Calculated properties

Mg3PtAu2In3 (P-62m) by r²SCAN => energy of formation -0.52 eV/atom
Li₃MgAlTe₂Se₂ (Pnma) by HSE06 => theoretical band gap 3.13 eV
Mg2Ga (I4/mcm), (101) surface by r²SCAN => work function 3.79 eV
(Be, Te)-codoped AlAs (10^19.12 and 10^19.1 cm⁻³, respectively) grown at 900 °C and an anion share of 0.1 by VASP (PBEsol) (remark: in holes, at the solubility limit) => log10 of the doping limit per cm³ 19.05
TaAu₂ (P4/nmm) by r²SCAN => theoretical band gap 0.00 eV
YPaO4 (P4/mmm) by r²SCAN => theoretical least direct gap 3.09 eV
La₂O₂Se (P3̄m1) by r2SCAN+rVV10 => volume 20.6 Å³/atom; vs experiment: volume = 20.44 Å³/atom (diffraction)
perovskite KMgF₃ (Pm3̄m) by r²SCAN => volume 12.6 Å³/atom; vs experiment: volume = 12.70 Å³/atom (diffraction)
TbRe4Si2 (Cmmm) by r²SCAN => density 13.77 g/cm³, energy above competing phases 33 meV/atom, states at Fermi level 0.64 per eV per atom
Ba8Ge8H3 (Cmm2) by r2SCAN+rVV10 => energy of formation -0.67 eV/atom
MoS2: monolayer MoS2 with 1 C added and 2 S removed, structure 081c3b by our DFT code (PBEsol) => energy from the start -0.09 eV
Al2SbAs (I-42d) by HSE06 => theoretical band gap 1.82 eV